Calculated properties

| Crystal | Symmetry | System | experiment | Method | Result |
|---|---|---|---|---|---|
| orthorhombic dicalcium silicide | Pnma | start: HSE06 | band gap = 0.9 eV (298 K, from conductivity slope or optical absorption edge, not stated which) | G₀W₀@HSE06 | least direct gap by G0W0 from HSE06 0.92 eV; excess of the least direct gap over the band gap by G0W0 from HSE06 0.00 eV |
| Ra4CrO5 | Cmcm | - | - | r²SCAN+U+rVV10 | density 8.18 g/cm³; energy above competing phases 28 meV/atom |
| cinnabar mercury telluride | - | - | - | a Pourbaix diagram (r²SCAN+rVV10, with tabulated energies of ions and oxides) | largest share of its atoms other than O and H that dissolve or leave as gas at pH 1 from −0.7 to 0.7 V 100 %; volume of the solids with oxygen that it turns into where it is least stable at pH 1 from −0.7 to 0.7 V, over its own 0.0; largest driving force to decompose in water at pH 1 from −0.7 to 0.7 V 0.30 eV per atom |
| Gd2Fe9Al8 | R-3m | - | - | r²SCAN | density 6.14 g/cm³; energy above competing phases 12 meV/atom; cohesive energy 4.46 eV/atom; states at Fermi level 0.39 per eV per atom |
| rubidium fluoride | P63/mmc | - | RbF (Fm-3m): formation enthalpy = -133.1 kcal/mol (single crystal, 298 K) | GGA-PBE | formation energy -2.62 eV/atom |
| MgInGaTe4 | R3m | - | - | r²SCAN+rVV10 | volume 32.2 Å³/atom |
| NaLi3Cl4 | P-43m | - | - | GGA-PBE | volume 23.2 Å³/atom |
| LuZn3 | Pnma | - | - | r²SCAN | magnetic moment 0.00 μB/atom |
| KCaAs | Pnma | - | - | r²SCAN+rVV10 | calculated least direct gap 2.09 eV |
| Mg2Be2TeSe3 | C2 | - | - | HSE | calculated band gap 3.12 eV |
| Na2CrCl4 | P21/c | - | - | r²SCAN+U+rVV10 | density 2.59 g/cm³; energy above competing phases 3 meV/atom |
| Cs2HgO2 | I4/mmm | - | - | r²SCAN+rVV10 | calculated least direct gap 2.61 eV |
| SrCdGeS4 | Ama2 | - | density = 3.908 g/cm³ (orthorhombic, X-ray density) | r²SCAN | density 3.83 g/cm³; energy above competing phases -30 meV/atom; cohesive energy 3.82 eV/atom |
| Tl2AgTaS4 | C2/c | - | - | HSE | calculated band gap 2.74 eV |
| Cs2ZnMn2Se4 | P42/nnm | - | - | r²SCAN+rVV10 | volume 28.7 Å³/atom |
| CdMnSe2 | I-42d | - | - | r²SCAN+rVV10 | largest atomic moment 4.23 μB; magnetisation 0.00 T; lead of parallel spins over the best other order -78 meV per magnetic atom |
| Ca2MoCl6 | Pmm2 | - | - | r²SCAN+rVV10 | volume 25.0 Å³/atom |
| Cs2BiTaO6 | Fm-3m | - | - | HSE | calculated least direct gap 1.03 eV |
| Sr2CmTaO6 | R3 | - | - | HSE | calculated least direct gap 4.73 eV |
| Al2Si3O8(OH)2·H2O | P1 | - | - | r²SCAN+rVV10 | calculated least direct gap 5.88 eV |
| CaZn2As2 | P-3m1 | - | - | r²SCAN | magnetic moment 0.00 μB/atom |
| KSrMn3As3 | P4/nmm | - | - | r²SCAN | largest atomic moment 3.94 μB; magnetisation 0.00 T; lead of parallel spins over the best other order -428 meV per magnetic atom |
| Mn2SeS | Pmmn | - | - | r²SCAN+rVV10 | largest altermagnetic splitting 0.54 eV; mean altermagnetic splitting 0.142 eV; lead of the best altermagnetic order over the best other 22.8 meV per magnetic atom |
| IrPS | Pca21 | gap: HSE06, wavelength: 589, thickness: 500 | - | r²SCAN+rVV10 with independent particles and HSE06's gap, at long wavelengths | long-wave refractive index by independent particles 3.43; long-wave birefringence by independent particles 0.014 |